Computed values

spinel magnesium indium selenide; HSE06; V/N 26 A^3/atom
GaPtYSr (Amm2, No. 38); r2SCAN; V/N 26 A^3/atom
zirconium ditelluride (ZrTe₂) (Fd3̄m, No. 227); BLYP; V/N 35 A^3/atom
Cu₇Co (Fm3̄m, No. 225); PET-OMat-S (machine-learned potential) (remark: not the ground state); V/N 12 A^3/atom
Ta₂S₅ (Cmmm, No. 65); r²SCAN+D3(BJ)-ATM; V/N 24 A^3/atom
ordered Mo₀.₅W₀.₅O₃ (Cmm2, No. 35); PBE0; V/N 14 A^3/atom
Pd4AuIn (C2/m), at 3 GPa; TM; V/N 16 A^3/atom
CuNbO3 (C2/m), -1.5% biaxial strain in the (100) plane; HSE06; V/N 14 A^3/atom; vs experiment: unstrained CuNbO3 (C2/m): volume 13.54 Å³/atom (diffraction)
ZnMg₂O₃ (P4/nmm, No. 129); PBEsol; V/N 9 A^3/atom
Na2CdI4 (I-42m); BEEF-vdW (remark: doubtful: it relaxed to a cell whose proportions differ from the given one's by over 8%); V/N 48 A^3/atom
PdAuIn2 (Immm); r2SCAN; V/N 19 A^3/atom
lanthanum lutetium oxide (LaLuO₃) (P3m1, No. 156), under an applied pressure of 12 GPa; PET-OMat-S (machine-learned potential); V/N 14 A^3/atom
Cu₄Pd (I4/m, No. 87); PET-OMat-S (machine-learned potential); V/N 13 A^3/atom; vs experiment: Cu4Pd (P42/m): volume 12.44 Å³/atom (diffraction)
Al₂GaNP₂ (P3m1, No. 156), -0.5% equibiaxial strain in (0001); r2SCAN; V/N 17 A^3/atom
Al₂BPAs₂ (P3m1, No. 156); MACE-MPA-0 (machine-learned potential); V/N 19 A^3/atom
antiperovskite Sc3InN (Pm-3m), -1.2% uniaxial strain along [110]; r2SCAN; V/N 18 A^3/atom; vs experiment: unstrained Sc3InN (Pm-3m): volume 17.60 Å³/atom (diffraction)